Compound; Space group; experiment; Method; Calculated band gap [eV]
Al14In16ZnSiP32; P1, triclinic; -; r²SCAN+rVV10; 1.82
Ruddlesden-Popper barium orthoplumbate; I4/mmm, tetragonal; band gap = 1.7 eV (tetragonal, powder); HSE06; 2.43